Computed values

crystal; symmetry; system; method; remark; result; observed
rocksalt strontium oxide; Fm-3m; +2.25% uniaxial deformation along [001]; HSE06; -; calculated smallest direct gap 4.815 eV; unstrained SrO (NaCl type, Fm-3m): smallest direct gap 5.79 eV (single crystal, 2 K, direct gap at X point)
orthorhombic MgZn2S3; Cmc21; -; r2SCAN; -; calculated smallest direct gap 3.249 eV; -
Ca2Si; Fm-3m; +3% uniaxial strain along [001]; M05; -; calculated smallest direct gap 1.675 eV; unstrained Ca2Si (Pnma): band gap 0.9 eV (298 K, from conductivity slope or optical absorption edge, not stated which)
Li2CaZnSb2; P-4m2; -; HSE06; -; calculated smallest direct gap 1.211 eV; -
monoclinic Ba2TcH7; Cm; +4.5% shear, axes [001] and [010]; HSE06; -; "calculated smallest direct gap 2.854 eV; energy relative to the unstrained structure 0.840 meV per atom; τ 0.422 GPa"; -
alpha-quartz GeO2; P3121; -; PBEsol+D3; -; calculated smallest direct gap 3.585 eV; band gap 6.6 eV (hexagonal, quartz type)
tetragonal Ba2Lu2O5; P4/mmm; +1.5% (001) biaxial strain; DSH+SOC; -; calculated smallest direct gap 4.695 eV; -
monoclinic ordered SnS0.25Te0.75; C2/m; same cell size and shape as Pb4STe3; HSE06; -; calculated smallest direct gap 0.413 eV; -
hexagonal indium monosulfide (InS); P63/mmc; -; r²SCAN+D3(BJ); -; calculated smallest direct gap 1.216 eV; InS (Pnnm): smallest direct gap 2.44 eV (single crystal, 300 K, optical measurements)
trigonal K3LuV2O8; P-3m1; -; LDA; -; calculated smallest direct gap 3.399 eV; -
cubic BaSrSi; F-43m; -; HSE06; -; calculated smallest direct gap 0.595 eV; -
hexagonal MgGeS2; P63mc; -; HSE06; -; calculated smallest direct gap 2.852 eV; -
tetragonal AuCu2SbS4; I-42m; +1% uniaxial deformation along [001]; HSEsol; doubtful; calculated smallest direct gap 0.479 eV; -
cotunnite (PbCl2); Pnma; at 2 GPa; DD-r²SCANH; -; calculated smallest direct gap 5.632 eV; PbCl2 (orthorhombic, Pnma) at ambient pressure: band gap 4.88 eV (298 K)
triclinic LiC2HO2; P-1; -1.5% uniaxial deformation along [100]; HSE06; -; calculated smallest direct gap 4.638 eV; -
monoclinic Al3BN2P2; Pm; -; HSE06; -; calculated smallest direct gap 0.724 eV; -